formula; space group; system; functional; energy of formation [eV/atom]; measured
nickel tin tungsten oxide (NiSnWO₆); P312; -; r2SCAN+U; -1.8; -
CrB2; R-3m; no spin; r²SCAN; -0.3; CrB2 (C32, hexagonal, P6/mmm): formation enthalpy = -31 kcal/mol
LiAlO2; P41212; -; r²SCAN; -3.0; formation enthalpy = -1190 kJ/mol (298 K, Kubaschewski's thermochemical tables)
potassium nickel oxide (KNiO₂); Ima2; -; r2SCAN+U; -1.2; -
Be₄MgSiP₂; R-3m; -; r²SCAN; -0.3; -
Cs2Ca3Ge8; R-3; -; r²SCAN; -0.4; -
intermetallic BaHg₂Sn₂; P4₂/mnm; -; r²SCAN; -0.4; -
intermetallic YbLuGa₄; Pmma; -; r²SCAN; -0.6; -
VCs₃Cl₂F₄; P4/mmm; -; r2SCAN+U; -2.8; -
sodium copper selenide (Na₂Cu₈Se₅); I4/mmm; -; HSE06; -0.4; -
Li2YScO4; P2/c; -; r²SCAN; -3.2; -
potassium thallium chloride (KTlCl₂); P4/mmm; -; r2SCAN+rVV10; -1.7; -
cesium nickel fluoride (CsNiF₆); R-3; -; r2SCAN+U; -1.8; -
rubidium indium hydride (RbInH₂); I4₁/amd; -; r²SCAN; -0.2; -
ordered Hg₀.₇₅Cd₀.₂₅Te; P-43m; -; r²SCAN; -0.3; -
Co-monticellite (CoCaSiO₄); -; -; r²SCAN; -2.7; -
TiRa₂PoO₆; R3m; -; r2SCAN+rVV10; -2.7; -
AgInS2; P42/m; -; PBE; -0.4; -
cesium thallium cadmium bromide (CsTlCdBr₄); Ama2; -; PBE; -1.2; -
NaKSO₄; P3m1; -; HSE06; -1.9; -
cesium bismuth chloride (Cs₂BiCl₅); Cmcm; -; r2SCAN+rVV10; -1.8; -
NaCr2F6; P1; -; r2SCAN+U; -2.9; -
Ti2Mn4Pd3; P4/nmm; -; r²SCAN; -0.4; -
ordered BaHf₀.₅Ti₀.₅Se₃; Cm; -; r2SCAN+rVV10; -1.8; -
ordered CsHg₀.₅Zn₀.₅F₃; Fm-3m; -; r²SCAN; -2.5; -
Cs3Fe4(PO4)4; P-4; -; r²SCAN; -2.1; -
intermetallic Rb₂AuSn; I-42m; -; r²SCAN; -0.3; -
rhodium telluride (Rh₃Te); P6₃/mmc; -; PBE; 0.0; -
sodium cobalt sulfide (Na₄Co₅S₁₀); C2/m; -; r²SCAN; -0.8; -
sodium platinum oxide (Na₂PtO₂); Immm; -; r2SCAN+rVV10; -1.3; -
K₂Ba₄Nb₂O₁₁; P1; spin-unpolarized; r²SCAN; -2.7; -
CrB-type CaSi; Cmcm; -; r2SCAN+rVV10; -0.6; formation enthalpy = -99.21 kJ/mol (powder, 298 K, Knudsen effusion mass spectrometry and microbalance)